Be1 Li2 Si1 Te4 (I-4, #82); r²SCAN; total magnetic moment per atom: 0.00 μB per atom
Au1 K2 (I4/mmm, #139); GGA-PBE; E_form: -0.20 eV per atom
Ge4 In3 Sr4 (C2/m, #12); r2SCAN, from the optical spectrum; conduction-electron plasma energy: 2.63 eV
N1 Na1 O2 W1 (P212121, #19); r2SCAN+rVV10; total (electronic + ionic) dielectric constant: 55.2
N2 Nb1 Sc1 (R-3m, #166); r²SCAN; average volume per atom: 10.9 Å3/atom
RbTi3Bi3Te (R-3m); r²SCAN; total magnetic moment per atom: 0.00 μB per atom
O3 W1 (Cc, #9); r²SCAN; average volume per atom: 16.9 Å3/atom [experiment: O3 W1 (P21/c): volume 13.24 Å³/atom (diffraction)]
Ba1 Mg4 Sr1 (P63mc, #186); r2SCAN, from the optical spectrum; conduction-electron plasma energy: 3.07 eV
Li2 O4 U1 (Pbam, #55), temperature: 300; r²SCAN; lattice thermal conductivity along the most conductive direction at room temperature (BTE, r2SCAN): 17.96 W/m-K; lattice thermal conductivity along the least conductive direction at room temperature (r2SCAN): 5.06 W/m-K; ratio of the largest to the smallest principal lattice thermal conductivity at room temperature calculated with r2SCAN: 3.6; average lattice thermal conductivity κ_L at room temperature without isotope scattering (Boltzmann transport equation, r2SCAN): 9.65 W/m-K; mean fractional phonon linewidth ⟨Γ/ω⟩ at room temperature from r²SCAN: 2.5 %; 4ph scattering rate Γ_4ph normalised by the total rate for heat-carrying modes at room temperature (BTE with r2SCAN force constants): 6 %
Hf1 O4 Pb2 (Fmm2, #42); LDA; total magnetic moment per atom: 0.00 μB per atom
Mo1 S2 Ti1 (P-6m2, #187); r²SCAN; total magnetic moment per atom: 0.00 μB per atom
2H-NbS2, non-spin-polarized; r²SCAN; theoretical density: 4.29 g/cm3; DOS at E_F: 0.936 per eV per atom [experiment: NbS2 (hexagonal, P63/mmc): density 4.41 g/cm³]